Calculated properties

According to DFT-r2SCAN, hexagonal lanthanum ruthenium silicide LaRu₃Si₂ in P6/mmm, #191 has a mean atomic volume of 16.7 Å³ per atom. In the lab, LaRu3Si2 (P63/m) shows a volume of 16.55 Å³/atom (diffraction).
At the DFT-HSE06 level, (NH4)2MgRuF6 in I4/m shows an E_form of -1.47 eV per atom.
According to r2SCAN+rVV10, rhombohedral cadmium gallium selenide CdGa₂Se₄ in R3, #146 has a ρ of 4.96 g cm⁻³, an energy relative to the most stable decomposition products of 30 meV per atom and a crystal binding energy relative to isolated atoms of 3.30 eV per atom. As measured, CdGa2Se4 (defect chalcopyrite, I-4) has a density of 5.32 g/cm³.
According to DFT-PBEsol, Ti2PSe2 in R-3m has an E_form of -1.19 eV per atom.
According to DFT-HSE06, Pb15ZnS32 in C2 has a ρ of 6.11 g cm⁻³ and an energy relative to the most stable decomposition products of 88 meV per atom.
According to r2SCAN+rVV10, CsZnScS3 in Cmcm has a ρ of 3.82 g cm⁻³, an energy relative to the most stable decomposition products of -18 meV per atom and a crystal binding energy relative to isolated atoms of 4.35 eV per atom.
At the DFT-r2SCAN level, a (3 3 1)-oriented surface of cubic intermetallic Rh₂FeAl in Fm-3m, #225 shows a surface formation energy of 2.30 J m-2.
According to DFT-r2SCAN, orthorhombic AgHg₂BS₄ in Pmn2₁, #31 has a ρ of 6.46 g cm⁻³, an energy relative to the most stable decomposition products of 29 meV per atom and a crystal binding energy relative to isolated atoms of 3.00 eV per atom.
According to DFT-r2SCAN, tetragonal calcium titanium tin oxide CaTi₄Sn₃O₁₂ in I4mm, #107 has a mean atomic volume of 13.1 Å³ per atom.
At the DFT-r2SCAN level, a (1 0 0)-oriented surface of orthorhombic zirconium palladium phosphide Zr₃Pd₄P₃ in Pnma, #62 shows a surface formation energy of 1.91 J m-2.
According to DFT-r2SCAN, orthorhombic magnesium selenide MgSe₂ in Pnnm, #58 has an E_form of -0.95 eV per atom.
According to derived from a search for surface states (r2SCAN+rVV10), monoclinic Si₂O₃Cl₂ in C2, #5 (remark: a learned potential puts a cut that couldn't be used 0.22 J/m² lower) has a surface-to-bulk band gap ratio (semilocal DFT) of 44 %.
At the GLLB-SC level, orthorhombic Li₅Mg₂Cd₂ZnTe₅Br₅ in Pmm2, #25 shows a calculated Eg,dir − Eg (GLLB-SC) of 0.00 eV.
According to DFT-r2SCAN, cubic manganese iron antimonide MnFe₄Sb₁₂ in Im-3, #204 has a calculated VBM–CBM gap of 0.00 eV.
According to DFT-r2SCAN, tetragonal tungsten boride W₂B in I4/mcm, #140 has a bulk modulus B0 of 349 GPa.
According to DFT-r2SCAN, monoclinic CaGdGaHfO₆ in Pc, #7 has a shear modulus G of 88 GPa and an elastic modulus (E) of 229 GPa.
According to DFT (LDA), cubic intermetallic Ni₅Zn₈ in I-43m, #217 has a ρ of 8.95 g cm⁻³, an energy relative to the most stable decomposition products of 41 meV per atom and a D(EF) of 0.50 per eV per atom.
At the evGW0 from r2SCAN level, triclinic Al₂Si₂B₂O₅N₂(PO₄)(OH) in P1, #1 shows an evGW0 direct band gap of 7.27 eV.
According to r2SCANh, monoclinic K₄Cu₂Te₂S in C2/c, #15 has a mean atomic volume of 35.0 Å³ per atom.
According to G₀W₀@HSE06, trigonal NiTcAsO₇ in P-3, #147 (start: HSE06) has an Eg (G0W0/HSE06) of 5.43 eV, a minimum direct quasiparticle gap within a single spin channel (G_0W_0, HSE06 starting point) of 5.46 eV, a CBM exchange splitting (G0W0, HSE06 starting point) of 0.00 eV and a valence band edge spin splitting (HSE06+G0W0) of 0.00 eV.
At the DFT-HSE06 level, rhombohedral BaHf(BO₃)₂ in R-3, #148 shows an E_form of -3.09 eV per atom.
According to DFT-r2SCAN, trigonal Ta₃C₂S₂ in P-3m1, #164 has a net magnetic moment μ of 0.00 μ_B/atom.
At the r2SCAN+rVV10 level, wurtzite MnSe shows an E_form of -0.91 eV per atom. In experiments on MnSe (Fm-3m), the formation enthalpy is -156.5 kJ/mol (powder, 298 K, Knudsen effusion at 1414-1628 K).
At the DFT-r2SCAN level, a (1 1 1)-oriented surface of tetragonal barium nickel gallium oxide BaNiGaO in P4/nmm, #129 (nonmagnetic calculation) shows a surface formation energy of 0.96 J m-2.